Compound; Space group; Case; measured; Theory; Remark; Calculated energy gap [eV]
PtPd₂Al; #123; cell parameters taken from PtPd₂In; -; HSE06; -; 0.0
Ca10N4SeS3; P1; -; -; HSE06; -; 2.3
LaY₂O₄I; #123; -; -; HSE06; -; 3.3
AgBi₂; #164; -; AgBi2 (phase not stated): band gap 0 eV (a metal, no gap); HSE06; -; 0.0
Co₃Cu; #59; -; -; HSE06; -; 0.0
Cs₃RbK₂Sb₂; #156; -; -; HSE06; -; 0.7
Ba₃ZrTi₂O₉; #38; under biaxial strain of -1% in the (001) plane; -; Hartree-Fock; -; 12.4
BeHg4Te5; I-4; +2.4% biaxial strain in the (001) plane; -; HSEsol; -; 0.4
ScPtAuCu; #47; under biaxial strain of +0.75% in the (001) plane; -; MS1; -; 0.0
Ga4NPAs2; P-4m2; -; -; N12-SX; -; 0.9
RbICl₆; #166; -; -; AM05; -; 1.8
TiWMn; #107; under biaxial strain of +2% in the (110) plane; -; HSE06; -; 0.0
C22H12S2; P21; +3% shear strain between [010] and [100]; -; HSE06+D3(BJ); doubtful: the cells may differ in a second way, such as a distortion that only some of them made, so their differences needn't come from the stated change; 2.0
AgCa₂GaTe₄; #121; -; -; RS-DDH; -; 2.1
Ti3Mo4; I4/mmm; at 5 GPa; -; HSE06; -; 0.0
CsPbIBr2; Cmc21; -; -; revTPSS; -; 3.0
Cu2AlF5; Immm; -; -; HSE06; -; 2.4
ZrW₂O₈ (zirconium tungstate); #164; -; ZrW2O8 (P213): band gap 4.0 eV; HSE06+D3; -; 5.0
C₁₈H₂₂N₂O₄; #2; -; -; B3PW91; -; 5.7
ScInAl2N4; C2/m; -; -; DD-r2SCANH; -; 3.3
NbRu₃; #139; -; NbRu3 (phase not stated): band gap 0 eV (a metal, no gap); HSE06; -; 0.0
CrSCl; Pmmn; -; -; evGW@r2SCAN; doubtful; 2.6
Zr₄HfAlN₆; #12; under biaxial strain of +1% in the (001) plane; -; MVS; -; 0.0
CrFeH; Pmma; -; -; GAM; -; 0.0